{"compound": "jeppeite (K2Ti6O13)", "method": "r2SCAN0", "volume [Å³ per atom]": 12.4, "measured": "volume = 12.73 Å³/atom (diffraction)"}
{"compound": "chalcopyrite ZnSiAs2", "space_group": "I-42d", "method": "GGA-PBE", "volume [Å³ per atom]": 22.2}
{"compound": "aragonite-type SrCO3", "method": "PBEsol, at 300 K with vibrations, on the crystal relaxed again in that", "volume [Å³ per atom]": 13.0, "measured": "volume = 12.76 Å³/atom (diffraction)"}
{"compound": "Ba2BiInSe5", "space_group": "Cmc21", "method": "vdW-DF3-opt2", "volume [Å³ per atom]": 30.2, "measured": "volume = 30.29 Å³/atom (293 K, diffraction)"}
{"compound": "CdO", "space_group": "Fm-3m", "method": "PET-OMATPES (a learned potential that was trained on r2SCAN), at its own relaxed structure and not DFT's", "volume [Å³ per atom]": 13.2, "measured": "volume = 12.95 Å³/atom (diffraction)"}
{"compound": "CoP3 skutterudite", "method": "optB86b-vdW", "volume [Å³ per atom]": 14.3, "measured": "volume = 14.33 Å³/atom (diffraction)"}
{"compound": "CsOH", "space_group": "Cmc21", "method": "r2SCANh", "volume [Å³ per atom]": 18.5}
{"compound": "D024 HfPd3", "space_group": "P63/mmc", "method": "MACE-MPA-0 (a learned potential that was trained on PBE), at its own relaxed structure and not DFT's", "volume [Å³ per atom]": 16.2, "measured": "volume = 15.57 Å³/atom (diffraction)"}
{"compound": "NaCl-type UN", "method": "OFR2", "volume [Å³ per atom]": 14.1, "measured": "volume = 14.62 Å³/atom (diffraction)"}
{"compound": "tetragonal BaTiO3", "space_group": "P4mm", "method": "HSE", "volume [Å³ per atom]": 12.9, "measured": "volume = 12.86 Å³/atom (diffraction)"}
{"compound": "NaIn(TeO3)2", "space_group": "Pbca", "method": "r2SCANh", "volume [Å³ per atom]": 15.0, "measured": "volume = 14.96 Å³/atom (298 K, diffraction)"}
{"compound": "Cr3Si", "space_group": "Pm-3n", "method": "r2SCAN+D4", "volume [Å³ per atom]": 11.3, "measured": "volume = 11.81 Å³/atom (diffraction)"}